Calculated properties

wurtzite ZnSe (P63mc) by rev-vdW-DF2 -> calculated max. energy gap near EF 1.205 eV, calculated E_gap (HOMO-LUMO) 1.205 eV [experimental value: band gap 2.8 eV (wurtzite)]
ZnCa2SrO4 (Cmcm) by HSEsol -> calculated max. energy gap near EF 4.708 eV, calculated E_gap (HOMO-LUMO) 4.708 eV
stannite-type CdCu2GeTe4, Na_{Cd} center, 1-in-4 replacement by HSE06 -> calculated max. energy gap near EF 0.760 eV, calculated E_gap (HOMO-LUMO) 0.000 eV
Al4In3P2As5 (Cm), neutral V_{Al} center (site 1 of 4), periodic cell with 42 atoms by r2SCAN+D4 (remark: doubtful: the moment doesn't fit the electron count, so bands are partly filled on this k-mesh) -> calculated max. energy gap near EF 1.393 eV, calculated E_gap (HOMO-LUMO) 0.000 eV
Na2MgAlF7 (Imma), neutral F vacancy (next to 1 Al and 1 Mg), 44-atom cell by HSE06 -> calculated max. energy gap near EF 6.166 eV, calculated E_gap (HOMO-LUMO) 1.948 eV, total spin magnetic moment of the cell 1 Bohr magnetons, largest local spin magnetic moment μ_spin 0.060 Bohr magnetons
Ga3P2As (C2/m) by TPSS -> calculated max. energy gap near EF 0.605 eV, calculated E_gap (HOMO-LUMO) 0.605 eV
HgAgSBr (Pmma), Au_{Hg} center (site 1 of 2), dopant: Au, 12.5% by HSE06 (remark: doubtful: it relaxed to a cell whose proportions differ from the given one's by over 8%) -> calculated max. energy gap near EF 2.160 eV, calculated E_gap (HOMO-LUMO) 0.000 eV
Ga2Al3N5 (Imm2), Si substituting for Ga, 1 in 10 by r2SCAN+D3(BJ)-ATM -> calculated max. energy gap near EF 3.659 eV, calculated E_gap (HOMO-LUMO) 0.000 eV [experimental value: Al0.6Ga0.4N (alloy, wurtzite, P63mc): band gap 4.72 eV (film, 295 K, optical transmission)]
α-lanthanum metaborate, P_{O} center (site 1 of 3), 1-in-36 replacement by DD-r2SCANH -> calculated max. energy gap near EF 4.565 eV, calculated E_gap (HOMO-LUMO) 4.565 eV, total spin magnetic moment of the cell 1 Bohr magnetons, largest local spin magnetic moment μ_spin 0.318 Bohr magnetons
strontium disulfide (SrS2) (C2/c), Cl_{S} center, 1-in-16 replacement by HSE06 (remark: doubtful) -> calculated max. energy gap near EF 1.132 eV, total spin magnetic moment of the cell 0.000 Bohr magnetons, largest local spin magnetic moment μ_spin 0.000 Bohr magnetons [experimental value: SrS2 (C2/c): band gap 2.47 eV (nanostructure, diffuse reflectance)]
Cd2Sn4Zn2O7N (P1), far pair by B3LYP -> calculated max. energy gap near EF 0.950 eV, calculated E_gap (HOMO-LUMO) 0.950 eV
α-CuP2O4H4, neutral H_{i} center, periodic cell with 44 atoms by HSE06+D3(BJ) -> calculated max. energy gap near EF 2.120 eV, calculated E_gap (HOMO-LUMO) 0.490 eV, total spin magnetic moment of the cell 3 Bohr magnetons, largest local spin magnetic moment μ_spin 0.786 Bohr magnetons
PtHf3S4Se4 (Cm), neutral V_{Se} center (site 3 of 4), periodic cell with 24 atoms by B3LYP -> calculated max. energy gap near EF 0.763 eV, calculated E_gap (HOMO-LUMO) 0.763 eV
Nb2HgTl5S8 (C2), short dopant–dopant distance by HSE06 -> calculated max. energy gap near EF 1.980 eV, calculated E_gap (HOMO-LUMO) 1.980 eV
PdNaKS2 (Cmc2_1) by r2SCAN+D3(BJ) -> calculated max. energy gap near EF 1.367 eV, calculated E_gap (HOMO-LUMO) 1.367 eV
VLiN2 (I-42d) by AM05 -> calculated max. energy gap near EF 1.375 eV, calculated E_gap (HOMO-LUMO) 1.375 eV